First-principles data

MACE-MPA-0 (machine-learned potential) gives Sr2TiPbO6 (I4/m) an enthalpy of formation of -2.55 eV atom⁻¹.
PBE+D3(BJ) gives Sn5Ge3Pb2 (Cm) (remark: doubtful: it includes the strain energy of another functional's geometry) an enthalpy of formation of 0.13 eV atom⁻¹.
r2SCAN+D3(BJ) gives Sn3CdO4 (#25) an enthalpy of formation of -1.31 eV atom⁻¹.
PBE gives rocksalt niobium mononitride an enthalpy of formation of -0.99 eV atom⁻¹. Measurements on NbN (phase not stated) find a formation enthalpy of -56.2 kcal/mol (298 K).
PET-MAD-S 1.6 (machine-learned potential) predicts that Sn6GePb9 (#160) has an enthalpy of formation of 0.14 eV atom⁻¹.
r2SCAN predicts that NiIr3Si8 (#47) (remark: doubtful: it includes the strain energy of another functional's geometry) has an enthalpy of formation of -0.50 eV atom⁻¹.
MACE-MPA-0 (machine-learned potential) gives MoSnSSe3 (#156) (remark: doubtful: it includes the strain energy of another functional's geometry) an enthalpy of formation of -0.26 eV atom⁻¹.
PBE gives YRbOSe (#25) an enthalpy of formation of -1.98 eV atom⁻¹.
PBE+D3(BJ) predicts that platinum(IV) sulfide (#164) has an enthalpy of formation of -0.46 eV atom⁻¹. In the lab, it shows a formation enthalpy of -110 kJ/mol (at 298 K).
rVV10 gives NbTiCa2O6 (#123) (remark: doubtful: it includes the strain energy of another functional's geometry) an enthalpy of formation of -3.10 eV atom⁻¹.
MACE-MPA-0 (machine-learned potential) gives fcc chromium dihydride (remark: not the ground state) an enthalpy of formation of -0.02 eV atom⁻¹.
PBE predicts that Pd2CoSb (#164) has an enthalpy of formation of -0.11 eV atom⁻¹.